{"compound": "LuGa2Al2", "space_group": "I4/mmm", "system": "under biaxial strain of +2% in the (001) plane", "method": "r²SCAN-L", "volume [Å³/atom]": 18.6}
{"compound": "Mn3Co", "space_group": "P63/mmc", "method": "GGA-PBEsol", "volume [Å³/atom]": 10.2}
{"compound": "MoGe2", "space_group": "P6_222", "system": "under biaxial strain of -0.75% in the (0001) plane", "method": "PET-OMAD-S (machine-learned potential)", "volume [Å³/atom]": 14.7, "experimental value": "unstrained MoGe2 (Pnma): volume = 15.65 Å³/atom (diffraction)"}
{"compound": "BaSrMg5Ag5", "space_group": "Pmmm", "method": "r²SCAN", "volume [Å³/atom]": 24.0}
{"compound": "C10H10Br2N2Pd", "space_group": "C2/m", "system": "under biaxial strain of -3% in the (100) plane", "method": "r²SCAN+rVV10", "longest H bond length in the first coordination shell [Å]": 1.085}
{"compound": "Sc6WO12", "space_group": "R-3", "system": "+2.4% biaxial strain in the (0001) plane", "method": "r²SCAN", "remark": "doubtful", "electron effective mass [m₀]": 5.17}
{"compound": "In3AsSb2", "space_group": "P-3m1", "system": "P-3m1 ordering, 17% unlike pairs", "method": "GGA-PBEsol", "volume [Å³/atom]": 25.8}
{"compound": "Ca2Li2STeF2", "space_group": "P4mm", "method": "rev-vdW-DF2", "median of the optical transition energies [eV]": 5.748, "hole eff. mass (directional harmonic avg.) [m₀]": 0.589}
{"compound": "Nb3Zr2W3", "space_group": "Immm", "system": "on the lattice of Nb3V2W3", "method": "r²SCAN", "bulk modulus B [GPa]": 274}
{"compound": "Sc3ZnS", "space_group": "Cmcm", "method": "MACE-MPA-0 (machine-learned potential)", "Hill-averaged shear modulus G_H [GPa]": 35.85, "Young's modulus (Voigt–Reuss–Hill average) [GPa]": 92.52, "Poisson's ratio (Voigt–Reuss–Hill average)": 0.290, "speed of sound (longitudinal, polycrystalline) [km/s]": 5.657, "transverse elastic wave velocity in the polycrystal [km/s]": 3.075, "Debye characteristic temperature from elastic data [K]": 374.1}
{"compound": "C7BrF4N", "space_group": "Pna21", "system": "at 3 GPa", "method": "r²SCAN+D3(BJ)+SOC", "volume [Å³/atom]": 12.0, "experimental value": "C7BrF4N (Pna21) at ambient pressure: volume = 14.34 Å³/atom (180 K, diffraction)"}
{"compound": "Zn3Se2Te", "space_group": "I-4m2", "system": "+3% [100] uniaxial strain", "method": "HSE", "calculated minimum direct energy gap [eV]": 1.924, "median of the optical transition energies [eV]": 6.097, "strain energy E_s [meV per atom]": 4.768, "uniaxial normal stress (compression negative) [GPa]": 2.124}
{"compound": "CaAg2SnTe4", "space_group": "I-42m", "method": "GGA-PBEsol", "formation energy from the elements [eV/atom]": -0.39}
{"compound": "SrC2", "space_group": "C2/m", "method": "r²SCAN", "remark": "doubtful: it includes the strain energy of another functional's geometry", "E − E(P-1, form 1) [meV per atom]": -3.000}
{"compound": "RbCo2Se2", "space_group": "I4/mmm", "system": "keeping the CsCo2Se2 lattice", "method": "GGA-PBEsol", "total magnetic moment per atom [μ_B/atom]": 0.39}
{"compound": "MnFe2CoNi2", "space_group": "Pmmm", "method": "GGA-PBEsol", "remark": "doubtful", "N(E) within ~0.2 eV of E_F [states/eV per atom]": 1.119}